Calculated properties

[r²SCAN] (110) FePt5Zn4 surface (P4/mmm), 7.9 Å thick film: work function φ = 4.76 eV
[r²SCAN] Ca3Tl4Al2 (C2/m): mean bond length at the Ca site for 14-fold coordination = 3.481 Å
[r²SCAN] MgY2Sc (P4/mmm): calculated E_gap = 0.00 eV
[r²SCANh] tetradymite-type Bi2Te2Se (R-3m): calculated largest gap near EF = 0.948 eV, calculated gap between the highest occupied and lowest unoccupied levels = 0.948 eV [experimental value: band gap = 0.3 eV (kawazulite, rhombohedral tetradymite-type, single crystal, 295 K, infrared reflectance with Kramers-Kronig analysis)]
[DFT-LDA] AgCu2BiF8 (I422), neutral Ag interstitial, 24-atom cell, from the pure elements (remark: doubtful: it includes the strain energy of another functional's geometry): ΔEf = 0.61 eV
[r²SCAN] CuAlSeTe (Cc), Cl_Te center, site fraction 1/8: a-axis length = 8.267 Å, lattice constant b = 8.265 Å, lattice parameter c = 7.041 Å, average bond length at the dopant site (4 nearest neighbors) = 2.917 Å, per-atom volume change ΔV/V0 = 0.517 %
[r²SCAN] Co4Al3Ge (Pmmm): density of states within about 0.4 eV of the Fermi energy = 0.387 states/eV per atom, spin polarisation near the Fermi level = 44.53 %, maximum local spin moment = 0.660 Bohr magnetons
[MACE-MPA-0 (machine-learned potential)] CaSnN2 (R-3m), neutral Ca_Sn center, 28-atom simulation cell, with respect to the elemental phases: ΔEf = -0.95 eV
[GGA-PBEsol] KNiIrCl6 (P312), neutral Cu_i center, 27-atom simulation cell: net magnetic moment of the simulation cell (spin only) = 5 Bohr magnetons, maximum local spin moment = 1.270 Bohr magnetons
[PET-OMat-S (machine-learned potential)] Sc3C2Sb (P6_3/mmc), neutral Vac_Sc center (3-fold site), 36-atom simulation cell, with respect to the elemental phases: ΔEf = 5.82 eV
[AM05] MgTi2C (P6_3/mmc) (remark: doubtful: it includes the strain energy of another functional's geometry): ΔEf = -0.52 eV atom⁻¹
[DFT-LDA] Pd9CuIn2 (P4/mmm): density of states within about 0.4 eV of the Fermi energy = 0.864 states/eV per atom
[HSE] (100) Ca2CdSb2 surface (Cmc2_1), 9.2 Å thick film: γ_surf = 0.77 J/m²
[v2-sregTM] Ca3La3Pd4 (C2): density of states within about 0.4 eV of the Fermi energy = 0.765 states/eV per atom
[DFT-LDA] TiRh3 (Pm-3m), Zr substituting for Ti, 12.5% Zr: density of states within about 0.4 eV of the Fermi energy = 0.909 states/eV per atom
[r²SCAN+rVV10] Ge2BiInTe5 (P3m1), Zn_In center, site fraction 1/4: a-axis length = 4.220 Å, lattice parameter c = 17.59 Å, average bond length at the dopant site (6 nearest neighbors) = 3.048 Å, per-atom volume change ΔV/V0 = -0.208 %
[B1WC] Rb4Au2SbBi (Amm2): calculated largest gap near EF = 1.849 eV, calculated gap between the highest occupied and lowest unoccupied levels = 1.849 eV
[GGA-PBEsol] Hf6ZrTiN2 (Fm-3m): density of states within about 0.4 eV of the Fermi energy = 0.876 states/eV per atom, polycrystalline shear modulus in the Voigt-Reuss-Hill approximation = 88.57 GPa, Young's modulus (Voigt–Reuss–Hill average) = 223.7 GPa, largest normal-mode wavenumber at the simulation cell's Brillouin-zone center = 549.8 cm⁻¹, ΔE_mix vs. Pm-3m Hf3ZrN and Pm-3m Hf3TiN = 7.872 meV per atom, Poisson's ratio (Voigt–Reuss–Hill average) = 0.263
[r²SCAN] Sc2HfSiO7 (Cm): ΔEf = -3.55 eV atom⁻¹
[GGA-PBEsol] Ag7Cu (P4/mmm), (110) surface, 6.1 Å film (remark: doubtful): density of states within about 0.2 eV of the Fermi energy = 0.335 states/eV per atom
[r²SCAN+SOC] (001) Au4Cu4Ge surface (I4/mmm), 5.7 Å thick film: calculated E_gap = 0.00 eV
[PBEsol+SOC] (10-10) Y3MnAl3Si2 surface (P-62m), 5.9 Å thick film (remark: not the ground state): work function φ = 3.30 eV
[GGA-PBEsol] YNiIn (P-62m): volume per atom = 19.4 Å³/atom
[HSEsol] YAl3C3 (P6_3/mmc), In_Al center (3-fold site), site fraction 1/18: calculated largest gap near EF = 0.621 eV, calculated gap between the highest occupied and lowest unoccupied levels = 0.621 eV
[GGA-PBEsol] GaAl3N3As (P3m1): ΔEf = -0.71 eV atom⁻¹
[r²SCAN] Ag4Cd8Tl4S15Cl (Cm) (remark: doubtful): maximum local spin moment = 0.021 Bohr magnetons
[r²SCAN] (101) Nb5Se4 surface (I4/m), 9.7 Å thick film: γ_surf = 1.34 J/m²
[r²SCAN] (110) Pb3Sn3SeTe5 surface (P2/m), 11.6 Å thick film: VBM depth below vacuum = 4.45 eV
[GGA-PBEsol] La5Co2Te (Fmmm), Se substituting for Te, 1 in 4: substitutional energy = -0.45 eV
[SCAN+rVV10] (110) CuGe3As4 surface (Pmn2_1), 10.4 Å thick film (remark: doubtful: it includes the strain energy of another functional's geometry): γ_surf = 0.60 J/m²
[rVV10] Na6TeSeH2 (Fm-3m): Debye temperature from elastic wave velocities = 317.2 K
[r²SCAN] (100) Zr2TiGa2 surface (P4/mbm), 3.5 Å thick film: γ_surf = 2.16 J/m²